First-principles data

1. Bi6In2N (Fm-3m): MACE-MPA-0 (machine-learned potential) v_L (polycrystal) 2.546 km/s, transverse elastic wave velocity in the polycrystal 0.679 km/s, θ_D^el 75.71 K
2. CaPbGe2O6 (Fm-3m, no. 225): MACE-MPA-0 (machine-learned potential) v_L (polycrystal) 6.585 km/s, transverse elastic wave velocity in the polycrystal 3.759 km/s, θ_D^el 550.7 K
3. MgCuAgI4 (Ama2, no. 40): GFN1-xTB (tight binding) v_L (polycrystal) 2.365 km/s, transverse elastic wave velocity in the polycrystal 1.286 km/s, θ_D^el 130.8 K
4. Pt2CuAl (Pmmm, no. 47): DFT (PBEsol) v_L (polycrystal) 4.760 km/s, transverse elastic wave velocity in the polycrystal 2.392 km/s, θ_D^el 334.5 K
5. HfRh3B (Pm-3m, no. 221): WC v_L (polycrystal) 5.705 km/s, transverse elastic wave velocity in the polycrystal 3.035 km/s, θ_D^el 422.3 K
6. CaLi (Pm-3m, no. 221): PET-OMAD-S (machine-learned potential) v_L (polycrystal) 4.638 km/s, transverse elastic wave velocity in the polycrystal 2.619 km/s, θ_D^el 277.6 K
7. CoSi (P213), on the lattice of VSi: PET-OMAD-S (machine-learned potential) v_L (polycrystal) 4.362 km/s, transverse elastic wave velocity in the polycrystal 2.937 km/s, θ_D^el 406.5 K; vs experiment: unstrained CoSi (B20, P213): Debye temperature 625 K (from elastic constants)
8. spinel MgCo2O4: PET-OMat-S (machine-learned potential) v_L (polycrystal) 7.417 km/s, transverse elastic wave velocity in the polycrystal 3.721 km/s, θ_D^el 583.4 K
9. Lu4P3Bi (Pm-3m, no. 221): MACE-MPA-0 (machine-learned potential) v_L (polycrystal) 4.211 km/s, transverse elastic wave velocity in the polycrystal 2.517 km/s, θ_D^el 291.3 K
10. WRuCo4 (F-43m): PET-OMat-S (machine-learned potential) v_L (polycrystal) 4.953 km/s, transverse elastic wave velocity in the polycrystal 3.028 km/s, θ_D^el 436.0 K
11. MnFeZn2 (I4/mmm, no. 139), external pressure of 3 GPa: r2SCAN meta-GGA v_L (polycrystal) 5.329 km/s, transverse elastic wave velocity in the polycrystal 2.951 km/s, θ_D^el 418.7 K
12. MnPt2Li (Fm-3m, no. 225): MACE-MPA-0 (machine-learned potential) (remark: not the ground state) v_L (polycrystal) 3.760 km/s, transverse elastic wave velocity in the polycrystal 1.565 km/s, θ_D^el 218.6 K
13. zinc blende ZnPo: DFT-LDA v_L (polycrystal) 2.927 km/s, transverse elastic wave velocity in the polycrystal 1.438 km/s, θ_D^el 153.1 K
14. Co6PtPd (Fm-3m, no. 225): PET-OMat-S (machine-learned potential) v_L (polycrystal) 5.000 km/s, transverse elastic wave velocity in the polycrystal 2.885 km/s, θ_D^el 414.8 K
15. Mn3SnN (Cmcm, no. 63): DFT (PBEsol) v_L (polycrystal) 5.159 km/s, transverse elastic wave velocity in the polycrystal 2.406 km/s, θ_D^el 351.6 K
16. ordered Mg0.25Hg0.75Te (P-43m, no. 215): MACE-MPA-0 (machine-learned potential) v_L (polycrystal) 2.918 km/s, transverse elastic wave velocity in the polycrystal 1.472 km/s, θ_D^el 148.2 K
17. CaCu (Pm-3m, no. 221), keeping the CaZn lattice: PET-OMAD-S (machine-learned potential) v_L (polycrystal) 3.714 km/s, transverse elastic wave velocity in the polycrystal 2.144 km/s, θ_D^el 247.2 K
18. HfZrAg (I4mm, no. 107): DFT (PBEsol) v_L (polycrystal) 4.231 km/s, transverse elastic wave velocity in the polycrystal 2.190 km/s, θ_D^el 267.9 K
19. CuCl (F-43m), on the lattice of CuBr: r2SCAN meta-GGA v_L (polycrystal) 3.435 km/s, transverse elastic wave velocity in the polycrystal 1.915 km/s, θ_D^el 224.5 K; vs experiment: unstrained CuCl (F-43m): Debye temperature 180.4 K (from elastic constants); unstrained CuCl (zincblende, F-43m): longitudinal speed of sound 3.512 km/s (Hill average from single-crystal stiffnesses, ultrasonic pulse), transverse speed of sound 1.456 km/s (Hill average from single-crystal stiffnesses, ultrasonic pulse)
20. Nb (Im-3m): CHGNet 0.3.0 (machine-learned potential) v_L (polycrystal) 4.161 km/s, transverse elastic wave velocity in the polycrystal 1.074 km/s, θ_D^el 138.1 K; vs experiment: longitudinal speed of sound 5.06 km/s, transverse speed of sound 2090 m/s, or 2.09 km/s, Debye temperature 275 K (bcc, calorimetric, approximate)
21. Mg3Cu3P4 (P-43m): PET-OMat-S (machine-learned potential) v_L (polycrystal) 5.461 km/s, transverse elastic wave velocity in the polycrystal 2.571 km/s, θ_D^el 328.5 K
22. Ag2HfSeO6 (Fm-3m): PET-OMat-S+D3(BJ) (machine-learned potential) v_L (polycrystal) 5.972 km/s, transverse elastic wave velocity in the polycrystal 3.162 km/s, θ_D^el 465.1 K
23. VNbFe4 (F-43m, no. 216): SevenNet-0 (machine-learned potential) v_L (polycrystal) 5.224 km/s, transverse elastic wave velocity in the polycrystal 2.665 km/s, θ_D^el 386.3 K
24. TiAl7 (Fm-3m, no. 225): SevenNet-l3i5 (machine-learned potential) v_L (polycrystal) 6.589 km/s, transverse elastic wave velocity in the polycrystal 3.035 km/s, θ_D^el 402.8 K
25. HfFe5 (F-43m): PET-OMat-S (machine-learned potential) v_L (polycrystal) 5.065 km/s, transverse elastic wave velocity in the polycrystal 2.653 km/s, θ_D^el 376.6 K
26. Bi2Pb2O7 (Fd-3m, no. 227): MACE-MPA-0 (machine-learned potential) v_L (polycrystal) 4.629 km/s, transverse elastic wave velocity in the polycrystal 2.436 km/s, θ_D^el 327.8 K
27. MnPtZn2 (I4/mmm, no. 139), external pressure of 3 GPa: DFT (PBEsol) v_L (polycrystal) 4.742 km/s, transverse elastic wave velocity in the polycrystal 2.385 km/s, θ_D^el 335.4 K
28. Lu2Si2O7 (Fd-3m, no. 227): MACE-MPA-0 (machine-learned potential) v_L (polycrystal) 6.967 km/s, transverse elastic wave velocity in the polycrystal 3.893 km/s, θ_D^el 601.0 K
29. La3HgO (Pm-3m, no. 221): MACE-MPA-0 (machine-learned potential) v_L (polycrystal) 3.568 km/s, transverse elastic wave velocity in the polycrystal 1.848 km/s, θ_D^el 209.4 K
30. Tl6AlGaPtO8 (F-43m, no. 216): MACE-MPA-0 (machine-learned potential) v_L (polycrystal) 3.333 km/s, transverse elastic wave velocity in the polycrystal 1.516 km/s, θ_D^el 197.9 K
31. NaPbMnH6 (F-43m, no. 216): MACE-MPA-0 (machine-learned potential) v_L (polycrystal) 3.320 km/s, transverse elastic wave velocity in the polycrystal 1.859 km/s, θ_D^el 278.4 K
32. ordered FeAl1.5Ga0.5 (Fd-3m, no. 227): SevenNet-l3i5 (machine-learned potential) v_L (polycrystal) 5.872 km/s, transverse elastic wave velocity in the polycrystal 2.998 km/s, θ_D^el 418.8 K